Computed values

- Pt2NiGe4 in R-3m: r²SCAN volume 16.6 Å³/atom
- trimanganese silicide (Mn3Si) in Fm-3m: r²SCAN (remark: doubtful) volume 10.8 Å³/atom; vs experiment: volume 11.71 Å³/atom (diffraction)